First-principles data

compound & space group & case & method & remark & formation energy [eV per atom] & experiment \\
\hline
CdCo$_{2}$AsP & I4mm & - & MACE-MPA-0 (machine-learned potential) & - & -0.2 & - \\
YSc$_{2}$Sn$_{4}$ & Immm & - & OFR2 & doubtful: it includes the strain energy of another functional's geometry & -0.5 & - \\
TiAgF6 & Fm-3m & - & r2SCAN-L & - & -2.6 & - \\
NbRuFeIn & F-43m & - & r²SCAN & - & -0.1 & - \\
Mn$_{4}$PdNi & Amm2 & - & r²SCAN & - & 0.4 & - \\
In$_{6}$MoO$_{12}$ & R-3 & - & r²SCAN & - & -1.9 & - \\
Mn$_{4}$Fe$_{2}$PbGa & P-4m2 & - & GGA-PBEsol & not the ground state; doubtful: the cells may be in different spin or electronic states, so their differences needn't come from the stated change & 0.2 & - \\
Sc$_{4}$SiGeTe$_{2}$ & P2/m & - & HSE & doubtful: it includes the strain energy of another functional's geometry & -1.1 & - \\
CuIF$_{6}$ & P3m1 & - & r²SCAN & - & -1.5 & - \\
Ca$_{2}$VO$_{4}$ & I4/mmm & - & WC & doubtful: it includes the strain energy of another functional's geometry & -3.0 & - \\
RuFe$_{3}$Ga$_{4}$ & P4/mmm & - & r²SCAN & doubtful: it relaxed to a cell whose proportions differ from the given one's by over 8% & -0.1 & - \\
silver zinc tin sulfide (Ag$_{2}$ZnSnS$_{4}$) & Aem2 & - & GGA-PBEsol & - & -0.4 & - \\
Hf$_{3}$Ta$_{4}$N$_{7}$ & C2/m & - & SOGGA & - & -1.5 & - \\
Ag7Ni2 & Fmmm & - & WC & doubtful: it includes the strain energy of another functional's geometry & 0.2 & - \\
FePtAs6 & C2/m & - & PET-OMat-S (machine-learned potential) & - & -0.3 & - \\
V3Rh2 & C2/c & - & r²SCAN & - & -0.2 & - \\
K$_{2}$InBr$_{4}$Cl & I4mm & - & r²SCAN & - & -1.6 & - \\
NaCl-type aluminum antimonide & - & - & PET-OMat-S (machine-learned potential) & - & 0.1 & AlSb (F-43m): formation enthalpy -50.4 kJ/mol \\
Sc$_{4}$RhPt$_{2}$Pd & R-3m & - & MACE-MPA-0 (machine-learned potential) & - & -1.1 & - \\
CrIrCoSn & F-43m & - & RPA@PBEsol & doubtful: it includes the strain energy of another functional's geometry & -0.1 & - \\
SrMgCu2As2 & P-3m1 & - & r²SCAN & - & -0.7 & - \\
SrBa$_{2}$YTe$_{4}$ & P2/m & - & BEEF-vdW & - & -1.7 & - \\
W$_{4}$NbMo$_{5}$ & P4/mmm & - & r²SCAN & - & 0.0 & - \\
CrCd3 & Pm-3m & - & WC & not the ground state & 0.2 & - \\
B7P3As2Sb2 & R3m & - & PET-MAD-S 1.6 (machine-learned potential) & - & 0.0 & - \\
NaSnSb & P6$_{3}$mc & - & r²SCAN & - & -0.3 & - \\
Li$_{3}$MgPd$_{4}$Zn$_{4}$ & Cm & - & r²SCAN & - & -0.5 & - \\
InSbS$_{2}$ & R3m & - & DFT-LDA & doubtful: it includes the strain energy of another functional's geometry & -0.3 & - \\
Li$_{2}$I$_{3}$BrF$_{2}$ & I4mm & - & r2SCAN+D3(BJ) & doubtful: it includes the strain energy of another functional's geometry & -1.2 & - \\
Hf$_{3}$Ti$_{3}$Ni$_{4}$Zn$_{2}$ & I4mm & ordered, space group I4mm, 78% unlike pairs & PET-OMat-S (machine-learned potential) & - & -0.3 & - \\
Ce$_{2}$Rh$_{3}$Al & R-3m & - & WC & - & -0.8 & - \\
Mg$_{2}$Cu$_{2}$PAs & P-6m2 & - & PET-MAD-S 1.6 (machine-learned potential) & - & -0.4 & - \\